DFT results

When BaAu3Tl3 in Pmmn is calculated with r2SCAN meta-GGA (remark: doubtful: two programs disagree under PBEsol), the cell length a is 4.730 Å and the lattice parameter b is 8.293 Å. We ran r2SCAN meta-GGA on substitutional palladium on the copper site (Pd_Cu) in Sc₄IrCu₂Al in R-3m (1/8 substitution) and found that its cell length a is 4.625 Å, its unit-cell parameter c is 22.82 Å, its average bond length at the dopant site (14 nearest neighbors) is 3.044 Å and its per-atom volume change ΔV/V_0 is 0.340 %. When S substituting for Br in EuBrI in Pnma (1 in 8) is calculated with DFT (PBEsol), the cell length a is 8.206 Å, the lattice parameter b is 4.677 Å, the unit-cell parameter c is 9.446 Å, the average bond length at the dopant site (4 nearest neighbors) is 2.824 Å and the per-atom volume change ΔV/V_0 is -1.484 %. When SrZn₂Sn₂ in P2₁/m is calculated with r2SCAN meta-GGA, the cell length a is 4.655 Å, the lattice parameter b is 4.601 Å, the unit-cell parameter c is 11.32 Å, the calculated density is 6.244 g cm⁻³, the mean nearest-neighbour distance is 2.842 Å and the cell angle beta (conventional cell) is 90.83 degrees. When TaW₂MoSe₈ in Cm is calculated with r2SCAN+D3(BJ), the cell length a is 26.52 Å, the lattice parameter b is 3.340 Å, the unit-cell parameter c is 5.784 Å and the cell angle beta (conventional cell) is 102.6 degrees. When Cd substituting for Zn in Mo3Zn in Pm-3n (1 in 8) is calculated with r2SCAN meta-GGA, the cell length a is 4.948 Å, the average bond length at the dopant site (12 nearest neighbors) is 2.819 Å and the per-atom volume change ΔV/V_0 is 1.121 %. When AuIn₂Sn₂Sb in R-3m is calculated with r2SCAN meta-GGA, the cell length a is 5.425 Å, the unit-cell parameter c is 18.18 Å, the calculated density is 8.448 g cm⁻³, the mean nearest-neighbour distance is 2.889 Å and the separation of the closest pair of atoms is 2.711 Å. We ran r2SCAN+D3(BJ) on Cu₂Te in C2/m and found that its cell length a is 7.776 Å, its lattice parameter b is 3.892 Å and its unit-cell parameter c is 7.393 Å. We ran r2SCAN meta-GGA on substitutional gold on the cobalt site (Au_Co) in Ru₆CoAg in P4/mmm (1/4 substitution) and found that its cell length a is 3.797 Å, its unit-cell parameter c is 7.617 Å, its average bond length at the dopant site (12 nearest neighbors) is 2.722 Å and its per-atom volume change ΔV/V_0 is 1.719 %. When HZn2BO4 in P21 is calculated with HSE06 hybrid DFT, the cell length a is 5.778 Å, the lattice parameter b is 4.938 Å and the unit-cell parameter c is 7.121 Å. In the lab, it shows a = 5.731, b = 4.952, c = 6.881 Å (single crystal, 293 K, single-crystal X-ray diffraction, on the paper's own axes). We ran r2SCAN meta-GGA on substitutional lithium on the nickel site (Li_Ni) (site 3 of 4) in Ti₂Co₃Ni₄Al₅ in P4mm (25% Li substitution) and found that its cell length a is 2.809 Å, its unit-cell parameter c is 22.66 Å, its average bond length at the dopant site (14 nearest neighbors) is 3.079 Å and its per-atom volume change ΔV/V_0 is 6.662 %. When Zn substituting for Ga (10-fold site) in YRuGa3 in Pm-3m (1 in 18) is calculated with r2SCAN meta-GGA, the cell length a is 6.387 Å, the average bond length at the dopant site (10 nearest neighbors) is 2.796 Å and the per-atom volume change ΔV/V_0 is -0.069 %. When CdZnGeO₄ in Imma is calculated with r2SCAN meta-GGA, the cell length a is 5.959 Å, the lattice parameter b is 6.086 Å and the unit-cell parameter c is 8.912 Å. We ran r2SCAN meta-GGA on tetragonal YC2 in I4/mmm and found that its cell length a is 3.674 Å and its unit-cell parameter c is 6.189 Å. In the lab, it shows a = 3.661, c = 6.173 Å (CaC2 type). We ran r2SCAN meta-GGA on In5Al3P3As5 in Pm and found that its cell length a is 7.170 Å, its lattice parameter b is 4.137 Å and its unit-cell parameter c is 13.60 Å. When substitutional hydrogen on the nitrogen site (H_N) in WC-type TaN (25% H substitution) is calculated with r2SCAN meta-GGA, the cell length a is 2.930 Å, the unit-cell parameter c is 2.896 Å and the per-atom volume change ΔV/V_0 is 0.550 %. When BaRu₂Ge₂ in Fddd is calculated with r2SCAN meta-GGA, the cell length a is 6.482 Å, the lattice parameter b is 10.57 Å, the unit-cell parameter c is 12.61 Å, the calculated density is 7.453 g cm⁻³, the mean nearest-neighbour distance is 2.605 Å and the separation of the closest pair of atoms is 2.400 Å. We ran r2SCAN+rVV10 on Fe substituting for Sn (site 2 of 4) in HfSn4S2Se8 in P3m1 (1 in 12) and found that its cell length a is 3.764 Å, its unit-cell parameter c is 30.58 Å, its average bond length at the dopant site (6 nearest neighbors) is 2.456 Å and its per-atom volume change ΔV/V_0 is -1.631 %. When trirutile MgBi₂O₆ is calculated with r2SCAN meta-GGA, the cell length a is 4.843 Å and the unit-cell parameter c is 9.761 Å. When it is measured, a = 4.826, c = 9.719 Å (trirutile, X-ray diffraction). When substitutional lanthanum on the calcium site (La_Ca) (4-fold site) in Ca₄PdN₂ in Cmcm (1/16 substitution) is calculated with r2SCAN meta-GGA, the cell length a is 3.678 Å, the lattice parameter b is 12.16 Å, the unit-cell parameter c is 12.39 Å, the average bond length at the dopant site (4 nearest neighbors) is 2.576 Å and the per-atom volume change ΔV/V_0 is 1.347 %. We ran r2SCAN meta-GGA on substitutional bismuth on the arsenic site (Bi_As) (next to 3 Ga and 1 In) in ordered In₀.₅Ga₀.₅As in Pmm2 (1/12 substitution) and found that its cell length a is 4.200 Å, its lattice parameter b is 12.65 Å, its unit-cell parameter c is 5.924 Å, its average bond length at the dopant site (4 nearest neighbors) is 2.719 Å and its per-atom volume change ΔV/V_0 is 2.849 %. We ran HSE06 hybrid DFT on AlVO4 in Pnc2 and found that its cell length a is 4.649 Å, its lattice parameter b is 4.334 Å and its unit-cell parameter c is 5.448 Å. When MgIrP in P2₁/c is calculated with r2SCAN meta-GGA, the cell length a is 5.339 Å, the lattice parameter b is 5.172 Å and the unit-cell parameter c is 7.510 Å. We ran r2SCAN meta-GGA on Ag substituting for Zr in ZrO2 in P42/nmc (6.25% Ag) and found that its cell length a is 3.613 Å, its unit-cell parameter c is 5.241 Å, its average bond length at the dopant site (4 nearest neighbors) is 2.079 Å and its per-atom volume change ΔV/V_0 is 0.837 %. When substitutional tin on the phosphorus site (Sn_P) (site 5 of 6) in InGa₄BP₆ in P3m1 (1/24 substitution) is calculated with r2SCAN meta-GGA, the cell length a is 3.822 Å, the unit-cell parameter c is 19.00 Å, the average bond length at the dopant site (4 nearest neighbors) is 2.536 Å and the per-atom volume change ΔV/V_0 is 1.599 %. We ran r2SCAN meta-GGA on substitutional chlorine on the iodine site (Cl_I) (site 1 of 2) in KScTl₂I₆ in R3 (1/18 substitution) and found that its cell length a is 8.441 Å, its unit-cell parameter c is 21.32 Å, its mean dopant–nearest-neighbour distance is 2.447 Å and its per-atom volume change ΔV/V_0 is -1.917 %. When substitutional sulfur on the tellurium site (S_Te) in BeCd₃Te₄ in P-43m (1/16 substitution) is calculated with HSE06 hybrid DFT, the cell length a is 6.280 Å, the mean dopant–nearest-neighbour distance is 2.127 Å and the per-atom volume change ΔV/V_0 is -2.100 %. We ran r2SCAN meta-GGA on substitutional germanium on the aluminum site (Ge_Al) (site 2 of 3) in ordered Ga₀.₂₅Al₀.₇₅N in P2₁ (1/12 substitution) and found that its cell length a is 5.430 Å, its lattice parameter b is 5.089 Å, its unit-cell parameter c is 6.274 Å, its average bond length at the dopant site (4 nearest neighbors) is 1.999 Å and its per-atom volume change ΔV/V_0 is 1.788 %. When substitutional cadmium on the gallium site (Cd_Ga) (next to 4 As) in ordered GaAs₀.₈Sb₀.₂ in I-4 (1/20 substitution) is calculated with r2SCAN meta-GGA, the cell length a is 9.130 Å, the unit-cell parameter c is 5.776 Å, the average bond length at the dopant site (4 nearest neighbors) is 2.603 Å and the per-atom volume change ΔV/V_0 is 0.949 %. We ran r2SCAN meta-GGA on substitutional scandium on the zinc site (Sc_Zn) in kesterite Cu₂ZnGeS₄ (1/5 substitution) and found that its cell length a is 5.316 Å, its unit-cell parameter c is 10.68 Å, its average bond length at the dopant site (4 nearest neighbors) is 2.456 Å and its per-atom volume change ΔV/V_0 is 1.785 %. When In5AlAsSb5 in Cm is calculated with r2SCAN meta-GGA, the cell length a is 15.04 Å, the lattice parameter b is 4.540 Å and the unit-cell parameter c is 12.82 Å. When GeSi₁₁ in Fmm2 is calculated with r2SCAN meta-GGA, the cell length a is 9.425 Å, the lattice parameter b is 11.57 Å and the unit-cell parameter c is 28.37 Å.